{"formula": "NaLaIn₂Cl₆", "sg": "R3", "xc": "PBEsol", "low-frequency dielectric constant": 14.2}
{"formula": "Sc₂SeS", "sg": "R-3m", "xc": "MACE-MPA-0 (machine-learned potential)", "formation energy per atom [eV/atom]": -1.75}
{"formula": "Rb₄HCl₃", "sg": "Cmmm", "xc": "LDA", "formation energy per atom [eV/atom]": -1.79}
{"formula": "Bi₂O₂Se", "sg": "I4/mmm", "case": "uniaxially strained by +1.5% along [001]", "xc": "PET-MAD-S 1.6 (machine-learned potential)", "cell volume per atom [Å3/atom]": 18.7, "observed": "unstrained Bi2O2Se (I4/mmm): volume = 18.49 Å³/atom (diffraction)"}